HSE06 gives Si_N (site 2 of 2) in monoclinic Ti₂HfMg₃N₆ (space group C2/m) (substitution level 1/18) (remark: doubtful) a calculated largest gap near EF of 0.360 eV. PBEsol gives monoclinic ordered Mg₀.₂₅Cd₀.₆₂₅Zn₀.₁₂₅S (space group Cm) (remark: doubtful: it relaxed to a cell whose proportions differ from the given one's by over 8%) a calculated largest gap near EF of 1.621 eV and a calculated electronic gap between occupied and empty levels of 1.621 eV. GW (G₀W₀@r²SCAN) gives orthorhombic Cd₆STe₅ (space group C222) a calculated largest gap near EF of 1.299 eV and a calculated electronic gap between occupied and empty levels of 1.299 eV. DD-RSH-CAM gives Mg_Ga in rhombohedral ordered In₀.₅Ga₀.₅AlO₃ (space group R3m) (substitution level 1/4) (remark: doubtful) a calculated largest gap near EF of 3.189 eV. LMBJ predicts that neutral V_As (site 2 of 6) in orthorhombic ordered In₀.₁₂₅Al₀.₈₇₅As (space group Pmm2) (32-atom host supercell) (remark: doubtful) has a calculated largest gap near EF of 0.762 eV. PBEsol predicts that BaPd2S4 (space group P21/m) has a calculated largest gap near EF of 0.846 eV and a calculated electronic gap between occupied and empty levels of 0.846 eV. In the lab, undoped HfO2 (monoclinic, P21/c) shows a band gap of 5.7 eV. HSE06 predicts that Mg_Hf in monoclinic hafnium oxide (25% Mg-doped) has a calculated largest gap near EF of 3.235 eV, a calculated electronic gap between occupied and empty levels of 0.196 eV, a total spin moment ms of the cell of 2 μB and a largest atomic spin magnetic moment of 0.646 μB. PBEsol predicts that Ti_Sc (4-fold site) in rhombohedral Sc₄MgCaO₈ (space group R3m) (substitution level 1/16) has a calculated largest gap near EF of 3.566 eV and a calculated electronic gap between occupied and empty levels of 0.000 eV. HSE06 predicts that O substituting for N (next to 1 Ge and 3 Si) in ZrGe2Si3N8 (space group Imm2) (1 in 16) has a calculated largest gap near EF of 2.749 eV and a calculated electronic gap between occupied and empty levels of 0.000 eV. LDA gives neutral C_Si (site 2 of 4) in monoclinic ordered Sn₀.₁₂₅Si₀.₈₇₅C (space group C2) (48-atom host supercell) a calculated largest gap near EF of 1.478 eV and a calculated electronic gap between occupied and empty levels of 1.478 eV. When undoped MgB7 (Imma) is measured, the band gap is 1.9 eV (single crystal, UV-vis spectroscopy). LMBJ predicts that Y_Mg (12-fold site) in orthorhombic magnesium heptaboride (MgB₇) (space group Imma) (substitution level 1/4) has a calculated largest gap near EF of 0.719 eV and a calculated electronic gap between occupied and empty levels of 0.000 eV. When undoped Li2Ti6O13 (C2/m) is measured, the band gap is 3.52 eV (powder). PBE0 gives N_O (site 2 of 7) in monoclinic lithium hexatitanate (Li₂Ti₆O₁₃) (space group C2/m) (7.69% N-doped) (remark: doubtful) a calculated largest gap near EF of 2.390 eV. HSE06 predicts that a neutral Hf interstitial in MnHfF6 (space group Fm-3m) (32-atom cell) (remark: doubtful) has a calculated largest gap near EF of 2.214 eV. r2SCAN predicts that neutral Co_Mn in a sheet of CoMn₂O₆ (27-atom host supercell) (remark: not the ground state) has a calculated largest gap near EF of 0.760 eV and a calculated electronic gap between occupied and empty levels of 0.760 eV. HSE06 gives Te_I (5-fold site) in orthorhombic cesium calcium iodide (CsCaI₃) (space group Cmcm) (substitution level 1/18) a calculated largest gap near EF of 2.548 eV, a calculated electronic gap between occupied and empty levels of 1.654 eV, a total spin moment ms of the cell of 1 μB and a largest atomic spin magnetic moment of 0.660 μB. In experiments on undoped Mg2SiO4 (forsterite, Pnma), the band gap is 8.7 eV (300 K, normal-incidence specular reflectance). HSE06 gives Ru substituting for Mg in Mg2SiO4 (space group Fd-3m) (1 in 8) a calculated largest gap near EF of 3.727 eV and a calculated electronic gap between occupied and empty levels of 3.727 eV. In the lab, undoped Cu2ZnSnSe4 (kesterite, I-4) shows a band gap of 1.05 eV (300 K, direct). HSE06 predicts that Ru_Sn in kesterite-type CZTSe (substitution level 1/4) has a calculated largest gap near EF of 1.039 eV and a calculated electronic gap between occupied and empty levels of 1.039 eV. HSE06 gives Li_Sc in scandium aluminate perovskite (substitution level 1/8) a calculated largest gap near EF of 4.718 eV, a calculated electronic gap between occupied and empty levels of 1.509 eV, a total spin moment ms of the cell of 2 μB and a largest atomic spin magnetic moment of 0.686 μB. LDA gives Si_In (site 3 of 3) in monoclinic ordered In₀.₃₇₅Ga₀.₁₂₅Al₀.₅As (space group Cm) (substitution level 1/6) (remark: doubtful) a calculated largest gap near EF of 0.356 eV. HSE06 predicts that BaSn2O3 (space group C2/c) has a calculated largest gap near EF of 1.729 eV and a calculated electronic gap between occupied and empty levels of 1.729 eV. HSE06 predicts that monoclinic Sc₅Y₃N₈ (space group C2/m) has a calculated largest gap near EF of 0.970 eV and a calculated electronic gap between occupied and empty levels of 0.970 eV. HSEsol gives Cr_Fe in tetragonal FePdCl₄ (space group I4̄) (substitution level 1/4) a calculated largest gap near EF of 0.965 eV, a calculated electronic gap between occupied and empty levels of 0.965 eV, a total spin moment ms of the cell of 14 μB and a largest atomic spin magnetic moment of 3.915 μB. r²SCAN+D3(BJ) predicts that neutral Al_In (site 1 of 2) in orthorhombic ordered In₀.₂₅Ga₀.₅Al₀.₂₅P (space group Amm2) (32-atom host supercell) has a calculated largest gap near EF of 1.747 eV and a calculated electronic gap between occupied and empty levels of 1.747 eV. AM05 predicts that cubic InNiZrLi (space group F4̄3m) has a calculated largest gap near EF of 0.660 eV and a calculated electronic gap between occupied and empty levels of 0.660 eV.